formula  symmetry  method  remark  result  experiment
C14 ScMn2  P63/mmc  LAK  -  spin magnetic moment of Mn 3.92 Bohr magnetons  -
hexagonal Mn5Si3  P63/mcm  r2SCAN+rVV10  -  spin magnetic moment of Mn 3.24 Bohr magnetons  ordered moment = 2.3 μB (for Mn, the largest of the sites' moments)
pyrite-type MnSe2  Pa-3  SCAN  -  spin magnetic moment of Mn 4.33 Bohr magnetons  ordered moment = 5 μB (pyrite, for Mn)
orthorhombic MnSO4  Cmcm, No. 63  r2SCAN+U  -  spin magnetic moment of Mn 4.25 Bohr magnetons  ordered moment = 4.8 μB (for Mn, at 4.2 K, by neutron diffraction, on a polycrystal)
MnAl2O4 spinel  Fd-3m  revPBE  -  spin magnetic moment of Mn 3.91 Bohr magnetons  ordered moment = 3.58 μB (spinel, for Mn, 4.2 K, tetrahedral site, inversion 0.042, not corrected for inversion, neutron diffraction)
orthorhombic MnNb2O6  Pbcn, No. 60  r2SCANh  -  spin magnetic moment of Mn 4.20 Bohr magnetons  -
orthorhombic BaMnF4  Cmc2_1, No. 36  r2SCANh  -  spin magnetic moment of Mn 4.20 Bohr magnetons  ordered moment = 4.8 μB (for Mn, neutron diffraction)
triclinic K2Mn(SO4)2·2H2O  P-1, No. 2  vdW-DF2  -  spin magnetic moment of Mn 4.22 Bohr magnetons  -
triclinic La4Cu6MnS10  P-1, No. 2  revTPSS  -  spin magnetic moment of Mn 4.19 Bohr magnetons  -
cubic Mn3Al2Si3O12  Ia-3d, No. 230  r2SCAN+D3  D3 may have made this false  spin magnetic moment of Mn 4.31 Bohr magnetons  -
MnI2  P-3m1  LAK  -  spin magnetic moment of Mn 4.58 Bohr magnetons  ordered moment = 4.6 μB (trigonal, for Mn, 1.3 K)
thortveitite-type Mn2P2O7  -  r2SCAN+rVV10  -  spin magnetic moment of Mn 4.20 Bohr magnetons  -
tetragonal MnNi  P4/mmm, No. 123  LAK  -  spin magnetic moment of Mn 3.90 Bohr magnetons; spin magnetic moment of Ni 1.19 Bohr magnetons  MnNi (ordered, alternate (001) Ni and Mn layers): ordered moment = 4 μB (for Mn, neutron diffraction)
L10 MnPt  -  r2SCAN+D3  -  spin magnetic moment of Mn 4.01 Bohr magnetons  ordered moment = 4.3 μB (powder, for Mn, 295 K, neutron diffraction)
MnPd  Pm-3m  SCAN  -  spin magnetic moment of Mn 4.10 Bohr magnetons  MnPd (CuAuI type, P4/mmm): ordered moment = 4.4 μB (for Mn, 298 K, neutron diffraction)
hexagonal LuMnO3  P6_3cm, No. 185  r2SCAN+D4  -  spin magnetic moment of Mn 3.16 Bohr magnetons  ordered moment = 3.3 μB (for Mn, 10 K, neutron powder diffraction)
pyrite-type MnS2  -  PBEsol  -  spin magnetic moment of Mn 1.02 Bohr magnetons  ordered moment = 5 μB (for Mn, 4.2 K)
rhombohedral Bi2MnTe4  R-3m, No. 166  BEEF-vdW  -  spin magnetic moment of Mn 4.38 Bohr magnetons  ordered moment = 4.04 μB (for Mn, 10 K, neutron powder diffraction)
tetragonal BaMn2Sb2  I4/mmm, No. 139  optB88-vdW  -  spin magnetic moment of Mn 3.67 Bohr magnetons  ordered moment = 3.83 μB (tetragonal ThCr2Si2-type, single crystal, for Mn, 6 K, single-crystal neutron diffraction)
monoclinic MnPS3  C2/m, No. 12  revPBE  it relaxed far from the starting structure  spin magnetic moment of Mn 4.26 Bohr magnetons  ordered moment = 4.43 μB (for Mn, by neutron diffraction)
NiAs-type MnAs  -  r2SCAN0  -  spin magnetic moment of Mn 4.29 Bohr magnetons; spin magnetic moment of As 0.33 Bohr magnetons  ordered moment = 2.7 μB (powder, for Mn, 293 K, form factor extrapolated to H = 0, neutron diffraction), ordered moment = 0.23 μB (NiAs type, for As, magnitude only, polarized neutron diffraction)
tetragonal MnGeAs2  I-42d, No. 122  RPBE  -  spin magnetic moment of Mn 3.88 Bohr magnetons  -
B20 MnSi  P2_13, No. 198  BEEF-vdW  -  spin magnetic moment of Mn 1.03 Bohr magnetons  ordered moment = 0.4 μB (cubic B20, for Mn, 0 K)
helvite (Be3Mn4Si3O12S)  -  revTPSS  -  spin magnetic moment of Mn 3.97 Bohr magnetons  -